Computed values

At the r2SCAN+rVV10 level, Cu(AsF6)F (space group Imma) shows a largest atomic magnetic moment of 0.75 μ_B, a magnetic polarization J of 0.00 T and a ferromagnetic stabilization energy relative to the lowest competing magnetic order of -27 meV per magnetic atom.
At the r2SCAN+rVV10 level, AgFeCl6 (space group P-1) shows a largest atomic magnetic moment of 3.96 μ_B, a magnetic polarization J of 0.00 T and a ferromagnetic stabilization energy relative to the lowest competing magnetic order of -8 meV per magnetic atom.
At the r2SCAN+U level, Na3NiO4 (space group Pmn21) shows a largest atomic magnetic moment of 2.08 μ_B and a magnetic polarization J of 0.57 T.
At the r2SCAN meta-GGA level, Sr2MnGaO5 (space group Ima2) shows a largest atomic magnetic moment of 3.14 μ_B, a magnetic polarization J of 0.00 T and a ferromagnetic stabilization energy relative to the lowest competing magnetic order of -54 meV per magnetic atom. In experiments on it, the ordered moment is 3.16 μB (for Mn, neutron powder diffraction).